Compound & Space group & Case & Functional & Result & experimental value \\
\hline
MnCl3 & R-3 & - & rev-vdW-DF2 & mass density 2.987 g/cm³; mean distance to the closest neighbouring atom 2.372 Å; a-axis length 6.055 Å; unit cell dimension c 16.95 Å; average nearest-neighbor distance at the 6-coordinate Mn site 2.372 Å & - \\
cubic perovskite SrTiO3 & - & (001)-plane biaxial strain: -1% & GGA-PBE & mass density 5.045 g/cm³; mean distance to the closest neighbouring atom 2.119 Å; minimum first-shell coordination distance d_min of O 1.951 Å; longest O bond length in the first coordination shell 1.983 Å; ε_⊥ (normal to the (001) plane) 0.647 % & unstrained SrTiO3 (isometric, Pm-3m): density = 5.13 g/cm³ (single crystal) \\
NiVAs2 & Pmn21 & - & GGA-PBEsol & mass density 7.517 g/cm³; mean distance to the closest neighbouring atom 2.393 Å; a-axis length 3.367 Å; b-axis lattice constant 5.538 Å; unit cell dimension c 6.147 Å; average nearest-neighbor distance at the 10-coordinate Ni site 2.633 Å & - \\
Hf2WRuN4 & Pmmm & - & GGA-PBE & mass density 13.26 g/cm³; mean distance to the closest neighbouring atom 2.212 Å; a-axis length 3.191 Å; b-axis lattice constant 4.429 Å; unit cell dimension c 6.186 Å; average nearest-neighbor distance at the 6-coordinate W site 2.217 Å & - \\
NiAgSnSb & Pmn21 & - & GGA-PBE & mass density 8.453 g/cm³; mean distance to the closest neighbouring atom 2.675 Å; a-axis length 3.326 Å; b-axis lattice constant 8.574 Å; unit cell dimension c 5.607 Å; average nearest-neighbor distance at the 10-coordinate Ni site 2.867 Å & - \\
ordered In0.5Al0.5As0.5Sb0.5 & R3m & - & GGA-PBE & mass density 4.709 g/cm³; mean distance to the closest neighbouring atom 2.585 Å; a-axis length 4.394 Å; unit cell dimension c 21.41 Å; average nearest-neighbor distance at the 4-coordinate Al site 2.639 Å & - \\
AuIn2Sn2 & I4/mmm & - & GGA-PBEsol & mass density 9.195 g/cm³; mean distance to the closest neighbouring atom 3.111 Å; a-axis length 3.292 Å; unit cell dimension c 22.12 Å; average nearest-neighbor distance at the 12-coordinate Au site 3.091 Å & - \\
FeNbO4 & Cmmm & AFM, alternating (010) planes & GGA-PBEsol & mass density 5.365 g/cm³; mean distance to the closest neighbouring atom 1.979 Å & - \\
Nb7Mo & Pm-3 & - & GGA-PBEsol & mass density 8.848 g/cm³; mean distance to the closest neighbouring atom 2.646 Å; a-axis length 5.193 Å; avg. 1NN shell distance (Nb site) 3.004 Å & - \\
TiSiTaC3 & C2221 & - & GGA-PBE & mass density 6.411 g/cm³; mean distance to the closest neighbouring atom 1.967 Å; a-axis length 4.754 Å; b-axis lattice constant 13.50 Å; unit cell dimension c 4.729 Å & - \\
CsCl-type RuSi & Pm-3m & - & GGA-PBE & mass density 8.472 g/cm³; mean distance to the closest neighbouring atom 2.543 Å; a-axis length 2.936 Å; average nearest-neighbor distance at the 8-coordinate Si site 2.543 Å & density = 8.5 g/cm³ (β, B2), a = 2.9 Å (α, CsCl type) \\
Zr3W3Sb2 & R32 & - & GGA-PBEsol & mass density 11.97 g/cm³; mean distance to the closest neighbouring atom 2.720 Å; a-axis length 7.463 Å; unit cell dimension c 9.218 Å; average nearest-neighbor distance at the 14-coordinate Zr site 3.081 Å & - \\
InB7N8 & P-6m2 & - & r2SCAN+D3(BJ) & mass density 2.941 g/cm³; mean distance to the closest neighbouring atom 1.584 Å; a-axis length 2.744 Å; unit cell dimension c 26.20 Å; average nearest-neighbor distance at the 3-coordinate In site 1.584 Å & - \\
ordered Sr0.5Ca0.5SnO3 & Fm-3m & - & GGA-PBEsol & mass density 5.782 g/cm³; mean distance to the closest neighbouring atom 2.190 Å; a-axis length 8.091 Å; average nearest-neighbor distance at the 6-coordinate Sn site 2.023 Å & - \\
Sr2HfPbO6 & Amm2 & - & GGA-PBEsol & mass density 7.535 g/cm³; mean distance to the closest neighbouring atom 2.166 Å; a-axis length 8.317 Å; b-axis lattice constant 5.892 Å; unit cell dimension c 5.908 Å; average nearest-neighbor distance at the 4-coordinate Pb site 2.103 Å & - \\
WMoIrPt & Pmm2 & - & GGA-PBEsol & mass density 18.73 g/cm³; mean distance to the closest neighbouring atom 2.723 Å; a-axis length 2.739 Å; b-axis lattice constant 4.436 Å; unit cell dimension c 4.867 Å; average nearest-neighbor distance at the 12-coordinate Pt site 2.756 Å & - \\
GaBiO3 & R-3c & - & GGA-PBE & mass density 9.012 g/cm³; mean distance to the closest neighbouring atom 2.078 Å; a-axis length 5.589 Å; unit cell dimension c 13.35 Å; average nearest-neighbor distance at the 3-coordinate Bi site 2.353 Å & - \\
GaScAlInN4 & Cm & - & GGA-PBE & mass density 6.067 g/cm³; mean distance to the closest neighbouring atom 2.146 Å; a-axis length 10.35 Å; b-axis lattice constant 3.127 Å; unit cell dimension c 5.366 Å; lattice angle β of the conventional cell 99.92 degrees & - \\
HfZrSiTa & Pm & - & r2SCAN meta-GGA & mass density 10.36 g/cm³; mean distance to the closest neighbouring atom 2.685 Å; a-axis length 4.969 Å; b-axis lattice constant 3.601 Å; unit cell dimension c 8.637 Å; lattice angle β of the conventional cell 96.72 degrees & - \\
TaWMo2Te8 & P3m1 & - & rev-vdW-DF2 & mass density 8.473 g/cm³; mean distance to the closest neighbouring atom 2.751 Å; a-axis length 3.569 Å; average nearest-neighbor distance at the 3-coordinate Te site 2.751 Å & - \\
CsLiMoSe4 & F-43m & - & GGA-PBEsol & mass density 2.855 g/cm³; mean distance to the closest neighbouring atom 2.629 Å; a-axis length 10.87 Å; average nearest-neighbor distance at the 2-coordinate Se site 2.353 Å & - \\
NaLaHf2O6 & I-42m & - & GGA-PBEsol & mass density 7.716 g/cm³; mean distance to the closest neighbouring atom 2.164 Å; a-axis length 5.654 Å; unit cell dimension c 8.278 Å; average nearest-neighbor distance at the 6-coordinate Hf site 2.072 Å & - \\
MnGa2O4 & Fd-3m & - & GGA-PBEsol & mass density 5.720 g/cm³; mean distance to the closest neighbouring atom 2.007 Å; a-axis length 8.435 Å; average nearest-neighbor distance at the 6-coordinate Ga site 2.005 Å & a = 8.435 Å (powder) \\
Ni4MnAl3 & Im-3m & - & GGA-PBE & mass density 6.340 g/cm³; mean distance to the closest neighbouring atom 2.507 Å; a-axis length 5.791 Å; average nearest-neighbor distance at the 12-coordinate Al site 2.637 Å & - \\